{"compound": "Sn2GeSi3P8", "space_group": "#6", "method": "SevenNet-l3i5 (machine-learned potential)", "volume [Å^3/atom]": 24.7}
{"compound": "zirconium molybdenum silicide (ZrMoSi4)", "space_group": "#3", "method": "PBEsol", "volume [Å^3/atom]": 14.7}
{"compound": "Y3Si6N11", "space_group": "#100", "system": "pressurized to 12 GPa", "method": "PBEsol", "volume [Å^3/atom]": 10.9}
{"compound": "Ga5BP6", "space_group": "#8", "method": "GFN1-xTB (tight binding)", "volume [Å^3/atom]": 20.6}
{"compound": "sodium silver fluoride (Na2AgF4)", "space_group": "#65", "method": "PBE", "volume [Å^3/atom]": 16.1}
{"compound": "ReTiS3Se", "space_group": "#156", "method": "PBE+D3(BJ)", "volume [Å^3/atom]": 18.4}
{"compound": "lanthanum vanadium molybdenum nitride (La2VMoN4)", "space_group": "#187", "system": "(0001) plane strained biaxially by +1%", "method": "PBE", "volume [Å^3/atom]": 12.7}
{"compound": "HfW2CN2", "space_group": "#139", "method": "MACE-MPA-0 (machine-learned potential)", "volume [Å^3/atom]": 10.8}
{"compound": "Ni-Ag-Al compound NiAg2Al3", "space_group": "#123", "method": "PET-OMat-S (machine-learned potential)", "volume [Å^3/atom]": 15.1}
{"compound": "CeYCo6B4", "space_group": "P6/mmm", "system": "-1.5% biaxial strain in the (0001) plane", "method": "PET-OMat-S (machine-learned potential)", "volume [Å^3/atom]": 10.8}
{"compound": "ZrNbGe2O8", "space_group": "#119", "method": "PBE", "volume [Å^3/atom]": 12.0}
{"compound": "strontium ruthenium manganese oxide (Sr6Ru2MnO12)", "space_group": "#12", "method": "PBE+U", "volume [Å^3/atom]": 14.2}
{"compound": "zinc indium selenide (ZnIn2Se4)", "space_group": "#39", "system": "(001) plane strained biaxially by -2.4%", "measured": "unstrained ZnIn2Se4 (I-4): volume = 26.60 Å³/atom (diffraction)", "method": "PBEsol", "volume [Å^3/atom]": 25.9}
{"compound": "cesium mercury bromide (CsHgBr3)", "space_group": "#221", "measured": "volume = 38.42 Å³/atom (diffraction)", "method": "WC", "volume [Å^3/atom]": 34.1}
{"compound": "RbPbI2Br", "space_group": "Pmmm", "system": "at 4 GPa", "method": "LDA", "volume [Å^3/atom]": 35.0}
{"compound": "Li2Co3SbO8", "space_group": "R-3m", "method": "vdW-DF-cx", "volume [Å^3/atom]": 10.0}
{"compound": "hafnium zirconium titanium nitride (Hf3ZrTi2N6)", "space_group": "#12", "method": "r2SCAN", "volume [Å^3/atom]": 11.0}
{"compound": "Ca4NSbBr2", "space_group": "I-4m2", "system": "at 2 GPa", "method": "revPBE+D3(BJ)", "volume [Å^3/atom]": 24.7}
{"compound": "GeSi4C5", "space_group": "#82", "method": "GFN1-xTB (tight binding)", "volume [Å^3/atom]": 11.5}
{"compound": "LiOH", "space_group": "#129", "measured": "volume = 9.08 Å³/atom (diffraction)", "method": "rev-vdW-DF2", "remark": "doubtful: two programs disagree under rev-vdW-DF2", "volume [Å^3/atom]": 8.9}
{"compound": "YSc2GaN4", "space_group": "C2/m", "system": "-2.4% uniaxial strain along [001]", "method": "PBEsol", "volume [Å^3/atom]": 11.6}
{"compound": "wurtzite InP", "space_group": "#186", "measured": "InP (F-43m): volume = 25.03 Å³/atom (diffraction)", "method": "Vashishta (force field)", "volume [Å^3/atom]": 25.8}
{"compound": "scandium aluminum nitride (Sc4Al3N7)", "space_group": "#166", "method": "r2SCAN", "volume [Å^3/atom]": 10.1}
{"compound": "rubidium potassium platinum iodide (RbKPtI6)", "space_group": "#216", "system": "uniaxial strain ∥ [111]: +1.5%", "method": "PBEsol", "volume [Å^3/atom]": 38.3}
{"compound": "cesium copper sulfide (CsCu3S2)", "space_group": "#164", "method": "PBE", "volume [Å^3/atom]": 28.8}
{"compound": "TaSbO5", "space_group": "#107", "system": "pressurized to 3 GPa", "method": "PBE", "volume [Å^3/atom]": 18.6}
{"compound": "SnPtS4", "space_group": "C2/m", "system": "-1% biaxial strain in the (100) plane", "method": "PBE+D3(BJ)", "volume [Å^3/atom]": 20.3}
{"compound": "Ge3Si", "space_group": "#186", "system": "(0001) plane strained biaxially by -0.8%", "method": "MACE-MPA-0 (machine-learned potential)", "volume [Å^3/atom]": 22.3}
{"compound": "Co-Pd-Au-Cu compound CoPd2Au2Cu", "space_group": "#6", "system": "(001) plane strained biaxially by +2%", "method": "PET-OMat-S (machine-learned potential)", "volume [Å^3/atom]": 15.5}
{"compound": "Ba3SrNb2O9", "space_group": "P-3m1", "system": "+1.5% biaxial strain in the (0001) plane", "measured": "unstrained Ba3SrNb2O9 (P63/mmc): volume = 16.33 Å³/atom (diffraction)", "method": "PET-MAD-S 1.6 (machine-learned potential)", "volume [Å^3/atom]": 15.8}
{"compound": "rock-salt LuTe", "space_group": "Fm-3m", "measured": "volume = 26.48 Å³/atom (diffraction)", "method": "PBEsol", "volume [Å^3/atom]": 26.4}
{"compound": "Al5P3As2", "space_group": "#160", "method": "PET-MAD-S 1.6 (machine-learned potential)", "volume [Å^3/atom]": 21.5}